1. 3R-MoTe2 in R3m, +1.5% biaxial strain in the (0001) plane: GW (G0W0 from r²SCAN) calculated band gap 0.97 eV [observed: unstrained MoTe2 (2H, P63/mmc): band gap 0.88 eV (300 K, infrared measurement at ambient conditions)]
2. In4AgNi in No. 123: BEEF-vdW ΔH_f -0.03 eV atom⁻¹